DFT results

Within r²SCAN, Ca₆Zn₂In [Immm, No. 71] is found to have an average volume per atom of 31.4 Å³/atom. Within r²SCAN, Ba₄GaSi₃ [Pmm2, No. 25] is found to have an average volume per atom of 32.7 Å³/atom. NaCuOsO₅ [C2/c, No. 15] was studied in r²SCAN, where its average volume per atom equals 12.5 Å³/atom. CaPt₂Si₃ [C2/m, No. 12] was studied in r²SCAN, where its average volume per atom equals 16.8 Å³/atom. LaCe₂Pd₄Si₄ [Immm, No. 71] was studied in r²SCAN, where its average volume per atom equals 20.1 Å³/atom. CrNi₅Ir₂ [Pbam, No. 55] was studied in r²SCAN, where its average volume per atom equals 11.9 Å³/atom. Within r²SCAN, FeAsSe [Pmn2₁, No. 31] is found to have an average volume per atom of 16.3 Å³/atom. La3YAu4 [P4/mmm] was studied in r²SCAN, where its average volume per atom equals 25.8 Å³/atom. CaCuAgSn₂ [I-4m2, No. 119] was studied in r²SCAN, where its average volume per atom equals 23.0 Å³/atom. SrMgAl₂ [Cmcm, No. 63] was studied in r²SCAN, where its average volume per atom equals 25.0 Å³/atom. RaGa2I8 [C2/m] was studied in r2SCAN+rVV10, where its average volume per atom equals 44.0 Å³/atom. Sr₃AsN [Pnma, No. 62] was studied in r2SCAN+rVV10, where its average volume per atom equals 26.0 Å³/atom. Ti₂Nb₃Zn₂ [C2/m, No. 12] was studied in r²SCAN, where its average volume per atom equals 16.7 Å³/atom. Within r²SCAN, Ti₅NbAl₄ [P4/mmm, No. 123] is found to have an average volume per atom of 16.5 Å³/atom. PtSc6S4 [Cmcm] was studied in r²SCAN, where its average volume per atom equals 18.7 Å³/atom. Experiment gives K2OsNCl5 (Pnma) a volume of 24.82 Å³/atom (diffraction). Within r²SCAN, K2OsNCl5 [Pnma] is found to have an average volume per atom of 25.0 Å³/atom. Ca2Pd2Au [C2/c] was studied in r²SCAN, where its average volume per atom equals 21.3 Å³/atom. MgZrAu [P6₃/mmc, No. 194] was studied in r²SCAN, where its average volume per atom equals 19.7 Å³/atom. Within r2SCAN+rVV10, Rb₂Ag₂PuTe₄ [C2/m, No. 12] is found to have an average volume per atom of 33.0 Å³/atom. Within r²SCAN, Nb3CuAl3Si2 [P-62m] is found to have an average volume per atom of 14.8 Å³/atom. C₁₄H₁₁N₂NdO₁₁ [P-1, No. 2] was studied in r2SCAN+rVV10, where its average volume per atom equals 9.8 Å³/atom. Within r²SCAN, Ti₅Ge₃C [P6₃/mcm, No. 193] is found to have an average volume per atom of 14.4 Å³/atom. MnRh₂As [Immm, No. 71] was studied in r²SCAN, where its average volume per atom equals 14.1 Å³/atom. Au5In2Sb2 [P-3m1] was studied in r²SCAN, where its average volume per atom equals 22.6 Å³/atom. Within r2SCAN+rVV10, KTlSr₂Cl₆ [R3, No. 146] is found to have an average volume per atom of 32.7 Å³/atom. FeCo10B3 [Fm-3m] was studied in r²SCAN, where its average volume per atom equals 9.9 Å³/atom. LiCuMg₂O₄ [C2/c, No. 15] was studied in r²SCAN, where its average volume per atom equals 9.3 Å³/atom. Within r2SCAN+U, Bi₂V₃(PO₄)₆ [P1, No. 1] is found to have an average volume per atom of 13.1 Å³/atom. Within r²SCAN, CuSnSbO₆ [P4₂nm, No. 102] is found to have an average volume per atom of 11.2 Å³/atom. Pt₅Ga [C2/m, No. 12] was studied in r²SCAN, where its average volume per atom equals 15.1 Å³/atom. AcHCl₂ [P2₁/m, No. 11] was studied in r²SCAN, where its average volume per atom equals 24.3 Å³/atom. As measured, C8H8ClCuN2 (P-1) has a volume of 11.36 Å³/atom (295 K, diffraction). C₈H₈ClCuN₂ [P-1, No. 2] was studied in r2SCAN+rVV10, where its average volume per atom equals 10.6 Å³/atom.